Relaxed structures from a DFT study of interstitial Pd in WS2 (P63/mmc)

They can include metastable forms and reference structures, such as a clean host or a free molecule. Learned potentials proposed many of the starting structures, and made any amorphous part.

A periodic cell (PdS36W18, charge -2), relaxed in r2SCAN+rVV10:
55
Lattice="9.5115 0 0 4.7557 8.2372 0 0 0 12.4942" pbc="T T T"
Pd 14.253 8.228 0.01
S 1.591 0.919 1.639
S 4.763 0.938 1.641
S 7.926 0.917 1.65
S 3.194 3.661 1.649
S 9.512 3.659 1.634
S 4.756 6.417 1.64
S 7.924 6.411 1.642
S 11.094 6.409 1.643
S 6.325 3.659 1.657
W 3.184 1.835 3.232
W 6.332 1.829 3.237
W 9.512 1.834 3.21
W 4.753 4.593 3.244
W 7.919 4.564 3.201
W 11.103 4.554 3.197
W 6.335 7.328 3.214
W 9.499 7.35 3.201
W 12.683 7.323 3.219
S 1.583 0.922 4.78
S 4.757 0.92 4.787
S 7.938 0.918 4.784
S 3.18 3.667 4.785
S 6.341 3.671 4.783
S 9.514 3.669 4.758
S 4.76 6.43 4.791
S 7.936 6.404 4.76
S 11.079 6.399 4.757
S 3.19 1.839 7.729
S 6.33 1.835 7.726
S 9.507 1.808 7.694
S 4.753 4.568 7.729
S 7.929 4.567 7.707
S 11.085 4.57 7.704
S 6.33 7.32 7.703
S 9.509 7.317 7.702
S 12.683 7.314 7.706
W 9.515 3.64 9.246
W 1.583 0.915 9.267
W 4.768 0.888 9.286
W 7.932 0.909 9.271
W 3.164 3.683 9.29
W 6.348 3.674 9.286
W 4.755 6.403 9.275
W 7.934 6.41 9.252
W 11.083 6.404 9.256
S 3.174 1.829 10.844
S 6.343 1.827 10.845
S 9.512 1.813 10.848
S 7.943 4.578 10.832
S 11.074 4.576 10.84
S 6.337 7.325 10.836
S 9.504 7.301 10.847
S 12.677 7.319 10.844
S 4.755 4.579 10.853

A periodic cell (PdS36W18, charge -1, atomic moments summing to 0.8 μB), relaxed in r2SCAN+rVV10:
55
Lattice="9.5115 0 0 4.7557 8.2372 0 0 0 12.4942" pbc="T T T"
Pd 14.256 8.231 0.006
S 1.59 0.921 1.648
S 4.761 0.933 1.644
S 3.186 3.663 1.646
S 9.513 3.66 1.634
S 7.923 6.414 1.637
S 11.099 6.413 1.637
S 7.924 0.923 1.655
S 6.332 3.662 1.651
S 4.758 6.41 1.65
W 3.179 1.836 3.224
W 6.331 1.834 3.229
W 9.51 1.835 3.213
W 4.753 4.577 3.232
W 7.922 4.572 3.198
W 11.1 4.567 3.195
W 6.34 7.324 3.214
W 9.504 7.335 3.197
W 12.679 7.322 3.216
S 1.586 0.922 4.774
S 4.756 0.918 4.775
S 7.931 0.919 4.777
S 3.173 3.666 4.776
S 6.347 3.671 4.777
S 9.515 3.672 4.757
S 4.758 6.418 4.779
S 7.936 6.407 4.758
S 11.085 6.404 4.756
S 3.182 1.834 7.73
S 6.33 1.831 7.728
S 9.509 1.819 7.708
S 4.752 4.565 7.729
S 7.921 4.566 7.712
S 11.093 4.571 7.713
S 6.336 7.318 7.71
S 9.51 7.319 7.713
S 12.68 7.315 7.712
W 1.588 0.915 9.271
W 4.763 0.902 9.29
W 7.927 0.913 9.272
W 3.167 3.671 9.292
W 6.345 3.665 9.289
W 9.515 3.659 9.257
W 4.757 6.402 9.273
W 7.936 6.404 9.26
W 11.088 6.402 9.264
S 3.168 1.825 10.85
S 6.344 1.824 10.85
S 9.51 1.824 10.837
S 7.934 4.575 10.837
S 11.082 4.574 10.843
S 6.341 7.317 10.832
S 9.506 7.305 10.845
S 12.678 7.316 10.837
S 4.754 4.578 10.853

A periodic cell (PdS36W18, charge -2), relaxed in HSE06:
55
Lattice="9.5115 0 0 4.7557 8.2372 0 0 0 12.4942" pbc="T T T"
Pd 14.255 8.23 0.008
S 1.588 0.917 1.654
S 4.762 0.938 1.657
S 7.927 0.915 1.665
S 3.195 3.66 1.665
S 6.324 3.658 1.674
S 9.511 3.657 1.652
S 4.755 6.42 1.655
S 7.924 6.41 1.661
S 11.093 6.408 1.662
W 3.181 1.833 3.231
W 6.334 1.827 3.237
W 9.511 1.833 3.212
W 4.751 4.597 3.242
W 7.919 4.563 3.205
W 11.102 4.552 3.201
W 6.333 7.328 3.217
W 9.497 7.35 3.205
W 12.683 7.323 3.222
S 9.514 3.667 4.747
S 7.936 6.403 4.749
S 11.078 6.398 4.746
S 1.582 0.922 4.77
S 4.757 0.921 4.774
S 7.938 0.917 4.774
S 3.181 3.666 4.772
S 6.338 3.669 4.77
S 4.76 6.43 4.782
S 3.19 1.84 7.74
S 6.331 1.835 7.738
S 9.507 1.807 7.703
S 4.753 4.57 7.739
S 7.931 4.568 7.72
S 11.085 4.571 7.717
S 6.33 7.32 7.712
S 9.509 7.316 7.714
S 12.684 7.315 7.716
W 9.516 3.637 9.247
W 1.583 0.916 9.264
W 4.77 0.888 9.282
W 7.934 0.909 9.268
W 3.166 3.685 9.286
W 6.348 3.675 9.283
W 4.756 6.404 9.273
W 7.932 6.412 9.252
W 11.086 6.406 9.257
S 3.175 1.829 10.825
S 6.344 1.827 10.826
S 9.513 1.812 10.833
S 4.755 4.58 10.835
S 7.944 4.579 10.814
S 11.073 4.577 10.823
S 6.337 7.326 10.822
S 9.504 7.301 10.831
S 12.68 7.321 10.83

A periodic cell (PdS36W18, charge -1, net moment 1 μB), relaxed in HSE06:
55
Lattice="9.5115 0 0 4.7557 8.2372 0 0 0 12.4942" pbc="T T T"
Pd 14.257 8.231 0.004
S 1.588 0.92 1.661
S 4.761 0.933 1.658
S 7.924 0.922 1.669
S 3.186 3.662 1.66
S 6.331 3.661 1.667
S 9.512 3.659 1.651
S 4.757 6.41 1.664
S 7.922 6.413 1.654
S 11.099 6.412 1.654
W 3.176 1.834 3.222
W 6.332 1.832 3.228
W 9.509 1.834 3.213
W 4.752 4.579 3.23
W 7.921 4.572 3.2
W 11.098 4.565 3.197
W 6.338 7.324 3.215
W 9.503 7.334 3.199
W 12.678 7.322 3.217
S 9.514 3.671 4.745
S 7.935 6.406 4.746
S 11.085 6.403 4.745
S 1.586 0.921 4.763
S 4.756 0.918 4.762
S 7.931 0.919 4.766
S 3.173 3.666 4.763
S 6.346 3.671 4.764
S 4.758 6.418 4.768
S 3.183 1.835 7.742
S 6.332 1.831 7.74
S 9.509 1.819 7.718
S 4.753 4.566 7.741
S 7.922 4.567 7.725
S 11.093 4.571 7.725
S 6.337 7.318 7.721
S 9.511 7.319 7.726
S 12.681 7.316 7.724
W 1.589 0.916 9.269
W 4.764 0.903 9.288
W 7.929 0.913 9.271
W 3.169 3.672 9.29
W 6.346 3.666 9.287
W 9.515 3.657 9.258
W 4.758 6.404 9.273
W 7.934 6.406 9.261
W 11.091 6.403 9.266
S 3.168 1.825 10.833
S 6.345 1.824 10.833
S 9.511 1.825 10.823
S 4.755 4.579 10.836
S 7.936 4.576 10.822
S 11.081 4.575 10.828
S 6.341 7.318 10.818
S 9.506 7.305 10.83
S 12.679 7.318 10.825

A periodic cell (PdS36W18, charge -2), relaxed in DD-RSH-CAM with forces of up to 0.13 eV/Å left:
55
Lattice="9.5115 0 0 4.7557 8.2372 0 0 0 12.4942" pbc="T T T"
Pd 14.253 8.228 0.01
S 9.511 3.658 1.645
S 1.59 0.919 1.651
S 4.762 0.937 1.653
S 7.926 0.917 1.661
S 3.193 3.66 1.66
S 6.324 3.658 1.669
S 4.755 6.417 1.652
S 7.923 6.41 1.653
S 11.093 6.408 1.655
W 3.185 1.835 3.232
W 6.333 1.829 3.238
W 9.512 1.835 3.21
W 4.753 4.593 3.244
W 7.92 4.564 3.201
W 11.104 4.554 3.197
W 6.336 7.328 3.214
W 9.499 7.35 3.201
W 12.684 7.324 3.219
S 9.514 3.668 4.746
S 7.936 6.403 4.749
S 11.078 6.399 4.746
S 1.582 0.922 4.768
S 4.756 0.92 4.775
S 7.937 0.917 4.772
S 3.18 3.666 4.774
S 6.34 3.67 4.771
S 4.759 6.429 4.779
S 3.191 1.84 7.74
S 6.331 1.836 7.737
S 9.508 1.808 7.706
S 4.754 4.569 7.74
S 7.93 4.568 7.719
S 11.086 4.571 7.716
S 6.331 7.32 7.714
S 9.51 7.317 7.714
S 12.684 7.315 7.717
W 9.515 3.64 9.246
W 1.582 0.915 9.267
W 4.768 0.888 9.286
W 7.932 0.909 9.271
W 3.164 3.683 9.29
W 6.348 3.674 9.286
W 4.754 6.403 9.275
W 7.934 6.409 9.252
W 11.082 6.403 9.256
S 3.175 1.829 10.832
S 6.344 1.827 10.833
S 9.513 1.814 10.836
S 4.756 4.58 10.841
S 7.943 4.579 10.82
S 11.075 4.577 10.828
S 6.338 7.325 10.825
S 9.505 7.302 10.836
S 12.678 7.319 10.832

A periodic cell (PdS36W18, charge -1, net moment 1 μB), relaxed in DD-RSH-CAM with forces of up to 0.12 eV/Å left:
55
Lattice="9.5115 0 0 4.7557 8.2372 0 0 0 12.4942" pbc="T T T"
Pd 14.256 8.231 0.006
S 9.512 3.66 1.646
S 7.923 6.413 1.649
S 11.098 6.412 1.649
S 1.589 0.921 1.659
S 4.76 0.932 1.655
S 7.923 0.922 1.667
S 3.185 3.662 1.657
S 6.332 3.662 1.663
S 4.757 6.409 1.662
W 3.179 1.836 3.224
W 6.331 1.834 3.229
W 9.511 1.835 3.213
W 4.753 4.577 3.232
W 7.922 4.573 3.198
W 11.1 4.567 3.195
W 6.34 7.325 3.214
W 9.505 7.335 3.197
W 12.679 7.322 3.216
S 9.514 3.671 4.746
S 7.936 6.406 4.747
S 11.085 6.403 4.745
S 1.585 0.921 4.762
S 4.755 0.917 4.763
S 7.931 0.919 4.765
S 3.172 3.666 4.764
S 6.347 3.671 4.765
S 4.758 6.418 4.767
S 3.183 1.835 7.742
S 6.331 1.832 7.74
S 9.509 1.82 7.719
S 4.753 4.565 7.741
S 7.922 4.567 7.724
S 11.094 4.571 7.724
S 6.337 7.319 7.722
S 9.511 7.319 7.725
S 12.681 7.316 7.724
W 1.588 0.915 9.271
W 4.762 0.902 9.29
W 7.927 0.913 9.272
W 3.167 3.671 9.292
W 6.345 3.665 9.289
W 9.514 3.659 9.257
W 4.756 6.402 9.273
W 7.935 6.404 9.26
W 11.088 6.401 9.264
S 3.169 1.826 10.838
S 6.345 1.824 10.838
S 9.511 1.825 10.825
S 4.755 4.578 10.841
S 7.935 4.576 10.826
S 11.083 4.575 10.831
S 6.342 7.318 10.82
S 9.507 7.306 10.833
S 12.679 7.317 10.825
